Calculated properties

At the GGA-PBEsol level, cubic Cl6Cs2HgPb (space group Fm-3m) (-1.2% uniaxial strain along [111]) shows a volume per atom of 32.0 Å³/atom. At the OFR2 level, OsRhPtNi (space group Pmmm) shows an electronic density of states near the Fermi level (within about 0.2 eV) of 1.419 states/eV per atom and an average vF of 3.203 10⁵ m/s. At the GGA-PBEsol level, tetragonal GeNi4Pd4Si3 (space group I4mm) shows a lowest q = 0 optical phonon frequency ν_opt (minus sign if imaginary) of 91.76 cm-1. At the r2SCAN meta-GGA level, tetragonal Cu4Lu (space group I4/m) (on the lattice of LuAg4) shows a theoretical energy band gap of 0.00 eV. At the HSE06 hybrid DFT level, Cu2CdSnS2Se2 (space group C2) shows a volume per atom of 23.1 Å³/atom. At the rev-vdW-DF2 level, Sn3Bi6Te11Se (space group Cm) shows an electron band mass of 0.12 m₀. According to rVV10, monoclinic C18H14N2O2Te2 (space group P2_1/c) has an electron band mass of 4.81 m₀. At the r2SCAN meta-GGA level, orthorhombic tridymite (O2Si) (space group C222_1) shows a volume per atom of 14.9 Å³/atom. As measured, O2Si (C2221) has a volume of 15.08 Å³/atom (diffraction). At the r2SCAN meta-GGA level, tetragonal Ba2O6TaTi (space group P4/mmm) shows a single-crystal elastic constant C33 of 310.6 GPa, a single-crystal elastic constant C44 of 108.9 GPa, a Poisson's ratio from the Hill-averaged bulk and shear moduli of 0.243, an isotropic aggregate VP of 6.642 km s⁻¹, a transverse elastic wave velocity in the polycrystal of 3.868 km s⁻¹ and a Debye temperature from elastic constants of 539.2 K. At the HSE06 hybrid DFT level, hexagonal BaCo2Si (space group P6_3/mmc) (-3.6% biaxial strain in the (0001) plane, other dimensions held) shows a net magnetization of 0.78 μ_B/atom. At the WC level, Ti8C2N3 (space group C2/m) shows an electronic density of states near the Fermi level (within about 0.4 eV) of 0.524 states/eV per atom. At the DFT-LDA level, trigonal Hf4N6NbTi (space group P3m1) (+1.8% shear strain between [0001] and [1-100]) shows an electronic density of states near the Fermi level (within about 0.4 eV) of 0.337 states/eV per atom, a strain energy per atom of 2.562 meV/atom and a tangential stress of 4.264 GPa. At the r2SCAN meta-GGA level, CrCd3 (space group Pm-3m) (remark: not the ground state) shows a volume per atom of 19.9 Å³/atom. At the r2SCAN+D3(BJ)-ATM level, orthorhombic Mg4S7Sn3 (space group Imm2) (at 0.5 GPa) shows a volume per atom of 20.5 Å³/atom. According to rVV10, monoclinic C20H12N4S4 (space group C2/c) (remark: doubtful: the cell isn't fully relaxed) has a bulk modulus K of 12 GPa. At the r2SCAN meta-GGA level, cubic Cu3La3Sb4 (space group I-43d) (+1.5% biaxial strain in the (110) plane) shows a volume per atom of 24.7 Å³/atom.